Simulation summary

With DFT (r2SCAN), we obtain for orthorhombic Sc$_{2}$CuSe [Cmcm, orthorhombic] an E$_{form}$ of -1.03 eV per atom.
Calculations on monoclinic KTiPSe$_{5}$ [C2/m, monoclinic] with Boltzmann equation in r2SCAN+rVV10 yield a wave-like tunneling fraction of the lattice thermal conductivity at room temperature from the Boltzmann transport equation with r2SCAN of 20.87 %, an anisotropy factor κ$_{lat}$(max)/κ$_{lat}$(min) at room temperature from the BTE with the r2SCAN meta-GGA of 2.35, a lowest directional κ$_{L}$ at room temperature (r2SCAN, phonon BTE) of 0.40 W m-1 K-1, a mean phonon Γ/ω at room temperature (r2SCAN BTE) of 5.44 % and an average lattice thermal conductivity at room temperature from the Boltzmann transport equation with r2SCAN of 0.61 W m-1 K-1.
With r2SCANh, we obtain for tetragonal ZnBeO$_{2}$ [I-42d, tetragonal] a calculated electronic band gap of 4.34 eV.
With AMSET (on HSE06's bands), we obtain for InSiTe3 [R-3] (wavelength: 980, thickness: 1500, diameter: 20, bias: 2, gap: HSE06, bands: hse06) a μ$_{n}$ (photodiode) of 83.2 cm² V⁻¹ s⁻¹ and a mobility μ$_{p}$ of holes in the photodiode material of 129.4 cm² V⁻¹ s⁻¹.
With DFT (PBEsol), we obtain for hexagonal Pd2Ge [P-62m] a net spin moment of 0.00 μB/atom.
Calculations on kotulskite (PdTe) with r2SCAN+rVV10 yield a volume per atom of 21.4 Å^3/atom. Measurements on PdTe (P63/mmc) find a volume of 21.17 Å³/atom (diffraction).
Calculations on orthorhombic Zn$_{3}$Te$_{2}$Se [Imm2, orthorhombic] (temperature: 900, bands: hse06, carriers: holes, doping: 19) with AMSET without the carriers' screening of phonons (r2SCAN's bands fitted to HSE06's, with spin-orbit coupling) yield a Seebeck coefficient calculated with AMSET at 900 K and a hole concentration of 10¹⁹ cm⁻³ of 425 uV/K, a p-type PF_max (AMSET, 900 K) of 17.1 μW/(cm K²), a peak thermoelectric power factor (PF) for holes along the most favorable axis calculated with AMSET at 900 K of 22.9 μW/(cm K²), a ratio of the maximum p-type power factor along the best axis to the worst-axis power factor at the same carrier concentration (AMSET, 900 K) of 1.8 and a maximum p-type thermoelectric figure of merit at 900 K (assumed κ$_{L}$) of 0.82.
With strained cells' stresses (r2SCAN+rVV10), we obtain for monoclinic SbAsTe$_{3}$ [C2/m, monoclinic] a P-wave modulus M as provided to AMSET of 48 GPa.
Calculations on trigonal AlSiCN [P3m1, trigonal] (temperature: 300) with DFT (PBEsol) yield a κ$_{L}$ along the c axis at room temperature from the phonon BTE with PBEsol of 218.40 W m-1 K-1.
Calculations on tetragonal Zn$_{3}$Sb$_{2}$ [P-4m2, tetragonal] with DFT (r2SCAN) yield a volume per atom of 24.4 Å^3/atom.
Calculations on spinel CuIn$_{5}$S$_{8}$ with DFT (r2SCAN) yield a LTC in the direction of easiest heat flow at room temperature from the phonon Boltzmann equation at the r2SCAN level of 3.49 W m-1 K-1.
Calculations on orthorhombic Fe$_{2}$CoAl [Immm, orthorhombic] with r2SCAN, for the best-conducting or the mean polarisation (remark: above a zero of ε1 at 2.19 eV that is too damped to count) yield an energy ħω_pl of the lowest plasma resonance (highest-conductivity or mean polarisation) of 17.75 eV.
With derived from AMSET without the carriers' screening of phonons (r2SCAN's bands fitted to HSE06's, with spin-orbit coupling), and from the phonons' Boltzmann equation (r2SCAN), we obtain for chalcopyrite ZnSiAs$_{2}$ a peak p-type ZT at 600 K with the lattice thermal conductivity scaled from 300 K of 0.18.
With hybrid DFT (HSE06), we obtain for monoclinic SrCaLaBiO$_{6}$ [Pc, monoclinic] an E$_{form}$ of -2.45 eV per atom.
With DFT (r2SCAN), we obtain for tetragonal Na$_{2}$PdH$_{2}$ [I4/mmm, tetragonal] a net spin moment of 0.00 μB/atom.
Calculations on tetragonal CuIn$_{2}$AsSe$_{2}$ [I-4m2, tetragonal] with r2SCAN+rVV10 yield a net spin moment of 0.00 μB/atom.